{"formula": "Cl8SbTa", "sg": "Cmmm", "xc": "HSE06@PBE", "calculated energy band gap [eV]": 2.06}
{"formula": "GeMoSi5Ta2", "sg": "Cm", "xc": "PBEsol", "N(E) within ~0.2 eV of E_F [states/eV per atom]": 0.237}
{"formula": "B2 AlRh", "sg": "Pm-3m", "xc": "PET-MAD-S 1.6 (machine-learned potential)", "average volume per atom [Å^3/atom]": 13.2}
{"formula": "Ge3O8Ti", "sg": "P2/m", "case": "with the lattice vectors of Ge3SiO8", "xc": "HSE06", "calculated energy band gap [eV]": 3.34}
{"formula": "BaS3Zr", "sg": "Pnma", "case": "with the lattice vectors of BaZrSe3", "xc": "PBEsol", "bulk modulus [GPa]": 29}
{"formula": "rock-salt NTh", "sg": "Fm-3m", "xc": "MS2", "average volume per atom [Å^3/atom]": 16.9, "experimental value": "volume 17.01 Å³/atom (diffraction)"}
{"formula": "K2CdSe2O6", "sg": "R-3m", "case": "-1% biaxial strain in the (0001) plane", "xc": "PBE", "average volume per atom [Å^3/atom]": 16.9, "experimental value": "unstrained K2CdSe2O6 (R-3m): volume 16.14 Å³/atom (298 K, diffraction)"}
{"formula": "AuCu3-type Sn3Th", "xc": "r2SCAN", "formation enthalpy [eV/atom]": -0.42}
{"formula": "MgO2Zn", "sg": "Cm", "xc": "LDA", "lowest optical-branch frequency at the BZ center (negative for an imaginary mode) [cm⁻¹]": 105.3}
{"formula": "Cd2SeTe", "sg": "R3m", "xc": "SevenNet-0 (machine-learned potential)", "average volume per atom [Å^3/atom]": 33.1}
{"formula": "Ga2In2Se3Te", "sg": "P3m1", "xc": "PET-OMat-S+D3(BJ) (machine-learned potential)", "lowest optical-branch frequency at the BZ center (negative for an imaginary mode) [cm⁻¹]": 18.07}
{"formula": "W2Mo2Ge3Si5", "sg": "Pm", "case": "+3% uniaxial strain along [010], other dimensions held", "xc": "PBEsol", "mean nearest-neighbour distance [Å]": 2.603, "shortest W nearest-neighbour distance [Å]": 2.596, "longest W bond length in the first coordination shell [Å]": 2.712}
{"formula": "Ga4AlP5", "sg": "Imm2", "case": "-0.5% biaxial strain in the (010) plane", "xc": "GFN1-xTB (tight binding)", "average volume per atom [Å^3/atom]": 22.1}
{"formula": "S2Zr", "sg": "Pca2_1", "xc": "GFN1-xTB (tight binding)", "remark": "doubtful", "effective mass of electrons [m₀]": 2.74}
{"formula": "Ba2CuO6Te", "sg": "I4/mmm", "xc": "LDA", "N(E) within ~0.2 eV of E_F [states/eV per atom]": 0.234, "spin polarization ratio near the Fermi energy [%]": -21.54, "maximum local spin moment [μ_B]": 0.449}
{"formula": "Cl9K3Sb2", "sg": "P321", "xc": "LDA", "remark": "without LO-TO splitting", "top zone-centre optical mode [cm⁻¹]": 305}